{"compound": "MgCdPI", "space_group": "P3m1", "system": "S substituting for P, under -1% of biaxial strain in the (0001) plane (on the ordered crystal's own axes), 1 in 9", "method": "RPBE", "calculated largest energy gap near the Fermi level [eV]": 0.573, "calculated occupied-unoccupied gap [eV]": 0.000}
{"compound": "(100)-oriented h-TiAl2 surface", "system": "slab thickness = 5.9 Å", "method": "PET-MAD-S 1.6 (machine-learned potential)", "E_surf [J m⁻²]": 1.90}
{"compound": "(100)-oriented Ge5Si surface", "space_group": "Imm2, No. 44", "system": "H-terminated 6.0 Å slab", "method": "LDA", "conduction band minimum below the vacuum level [eV]": 2.81}
{"compound": "(110)-oriented B2 muriate of potash surface", "system": "slab thickness = 10.6 Å", "expt.": "KCl (Fm-3m): surface energy 0.11 J/m² (298 K)", "method": "r2SCAN+D4", "remark": "doubtful: it includes the strain energy of another functional's geometry", "E_surf [J m⁻²]": 0.27}
{"compound": "(10-10)-oriented cinnabar cadmium(II) telluride surface", "system": "slab thickness = 9.1 Å", "expt.": "CdTe (zinc blende, F-43m): electron affinity 4.3 eV", "method": "HSE06@PBE", "conduction band minimum below the vacuum level [eV]": 4.05}
{"compound": "BiSb5Te9", "space_group": "Cm, No. 8", "method": "PBE+D3(BJ)", "volume [A^3/atom]": 31.8}
{"compound": "HfO2 (hafnium dioxide)", "system": "film, in (001) orientation,, ~10 Å thick, outermost O replaced by S", "method": "GGA-PBEsol", "valence band maximum below the vacuum level [eV]": 7.01}
{"compound": "TiSi3C4", "space_group": "P3m1, No. 156", "method": "GGA-PBEsol", "volume [A^3/atom]": 11.0}
{"compound": "Fe2Ni4LiZnAl4", "space_group": "Pm, No. 6", "method": "MACE-MPA-0 (machine-learned potential)", "volume [A^3/atom]": 12.0}
{"compound": "TiO2 (titania)", "space_group": "P3121, No. 152", "expt.": "TiO2 (P42/mnm): volume 10.41 Å³/atom (diffraction)", "method": "PBEsol+U", "volume [A^3/atom]": 20.0}
{"compound": "(001)-oriented rock-salt lead sulphide surface", "system": "slab thickness = 6.0 Å", "method": "GGA-PBEsol", "remark": "doubtful: it includes the strain energy of another functional's geometry", "E_surf [J m⁻²]": 0.16}
{"compound": "V3Si (trivanadium silicide)", "space_group": "P42/mmc, No. 131", "system": "biaxially strained by +1.5% in the (001) plane", "method": "GGA-PBE", "remark": "doubtful", "density of electronic states g(E) within roughly 0.4 eV on either side of the Fermi level [states/eV per atom]": 1.176}